First-principles data

Within r2SCAN, K2NiF4-type barium orthostannate is found to have a donor level depth EC − ED (hydrogenic model) of 26.26 meV, an effective Bohr radius of a hydrogenic donor of 15.9 Å and a static relative permittivity εr screening a point charge of 17.1.

Within optB86b-vdW, CsPt [R3̄m] is found to have a mass density of 7.80 g/cc and a D(EF) of 0.34 per eV per atom.

H|Ge1Si1|Br at +1% strain with 5×10¹² electrons per cm² was studied in VASP (PBE, rigid bands), where its Stark shift of Eg equals 6 meV.

The (111) surface plane of Pd₃Tl [Pm3̄m] was studied in r2SCAN+rVV10, where its E_surf equals 1.33 J/m2.

Within r2SCAN+rVV10, Cs₂Ru₃Ir₃P₅ [I4̄m2] is found to have a ΔHf of -0.66 eV/atom.

germanium monoxide [Pca2₁] was studied in vdW-DF3-opt2, where its mass density equals 4.51 g/cc and its decomposition energy ΔEd (compound minus competing phases) equals 43 meV/atom.

Within r2SCAN+rVV10, the (010) surface of MoO3 [Ima2] is found to have an ionisation potential from a semi-local functional of 8.47 eV and a CBM depth below vacuum (semi-local functional) of 6.14 eV. Experiment gives MoO3 (Pnma) an ionisation energy of 9.5 eV and an electron affinity of 6.4 eV.

BeGa₂Se₄ [I4̄] was studied in HSE06+D3, where its ΔHf equals -0.78 eV/atom.

The (110) surface of PtPbBi [F-43m] was studied in r2SCAN+rVV10, where its E_surf equals 0.64 J/m2.

Mn4Al5Bi [P4/nmm] was studied in r2SCAN, where its ΔHf equals -0.23 eV/atom.

Within r2SCAN, CaSc2S4 [Fd-3m] is found to have a V/N of 23.9 Å^3/atom. Measurements on CaSc2S4 (Pnma) find a volume of 20.63 Å³/atom (diffraction).

La₂PBr₂ [P3̄m1] was studied in r2SCAN+rVV10, where its V/N equals 31.5 Å^3/atom.

AcThB₂C₂ [P2/m] was studied in r2SCAN, where its mass density equals 8.30 g/cc, its decomposition energy ΔEd (compound minus competing phases) equals 63 meV/atom, its energy of cohesion equals 6.59 eV/atom and its D(EF) equals 0.37 per eV per atom.

The (001) surface plane of Sr₂Pt₂Cd [Immm] was studied in PBE, where its work function equals 2.21 eV.

CsAuSn2 [Cmcm] was studied in r2SCAN, where its magnetic moment per atom equals 0.00 μB/atom.

Within r2SCAN, LiCo₂Ge [Fm3̄m] is found to have a mass density of 7.61 g/cc, a decomposition energy ΔEd (compound minus competing phases) of 95 meV/atom, an energy of cohesion of 3.80 eV/atom and a D(EF) of 0.33 per eV per atom.

Within r2SCAN, TaRhTe2 [P3m1] is found to have a V/N of 26.8 Å^3/atom.

Within VASP (HSE06 on PBE+U geometries), Ge–Ge in GaN is found to have a transition level referenced to the VBM of 1.568 eV, an energy of the luminescence band of 1.37 eV and a radiative Cn of 1.26 10⁻¹³ cm³/s.

Within r2SCAN, KSiBO4 [I-4] is found to have a ΔHf of -2.70 eV/atom.

SrAl₂Si₂ [P3̄m1] was studied in r2SCAN, where its ΔHf equals -0.36 eV/atom.

CsYPo2 [R-3m] was studied in HSE06, where its calculated minimum direct energy gap equals 2.23 eV.

a surface with H–Si(O)–Si–F dimers was studied in Quantum ESPRESSO (PBE, equivalent core), where its left-atom Si 2p BE shift equals 0.53 eV.

CsSiN₂H [Cmce] was studied in r2SCAN+rVV10, where its V/N equals 15.3 Å^3/atom.

Cs₂ThI₆ [P3̄m1] was studied in r2SCAN+rVV10, where its V/N equals 46.7 Å^3/atom.